At the PET-OMat-S (machine-learned potential) level, a (100)-oriented surface of tetragonal ZrTi$_{2}$In$_{5}$ (space group I4/mmm, tetragonal) (film 10.6 angstroms in thickness) shows a surface energy σ of 1.1 J/m^2.
According to r2SCAN meta-GGA, orthorhombic B$_{10}$N$_{8}$AsP (space group C222, orthorhombic) has a cell volume per atom of 7 Å³/atom.
At the DFT (PBEsol) level, the $\mathrm{Mn_{Fe}}$ defect (site 2 of 2) in tetragonal Fe$_{4}$CoNi$_{15}$ (space group P4/mmm, tetragonal) (Mn doping level: 25%) shows an electronic density of states near the Fermi level (within about 0.4 eV) of 0.977 states/eV per atom, a spin polarisation near the Fermi level of -49.94 %, a net μ$_{spin}$ per cell of 22.88 Bohr magnetons and a largest local magnetic moment (spin contribution) of 3.200 Bohr magnetons.
At the PBEsol+DMFT level, trigonal LiBa$_{3}$Ru$_{2}$O$_{9}$ (space group P$\bar{3}$m1, trigonal) shows a max. long-lived d moment (PM state) of 1.405 Bohr magnetons and a maximum equal-time d-shell moment of 2.105 Bohr magnetons.
According to DFT (PBEsol), chalcopyrite AgAlS$_{2}$ has a cell volume per atom of 21 Å³/atom. Measurements on it find a volume of 20.80 Å³/atom (diffraction).
According to r2SCAN meta-GGA, a neutral Al vacancy (site 4 of 4) in In2Al4P5Sb (space group P3m1) (36-atom cell) (remark: doubtful: the moment doesn't fit the electron count, so bands are partly filled on this k-mesh) has a calculated maximum gap around the Fermi energy of 0.862 eV and a calculated occupied-unoccupied gap of 0.000 eV.
At the HSE06 hybrid DFT level, BeZn3S2Se2 (space group R3m) shows a calculated energy band gap of 2.9 eV.
At the HISS level, a (11$\bar{2}$0)-oriented surface of rhombohedral Ga$_{4}$BAs$_{3}$Sb$_{2}$ (space group R3m, rhombohedral) (film 4.0 angstroms in thickness) shows a calculated minimum direct band gap of 2.392 eV.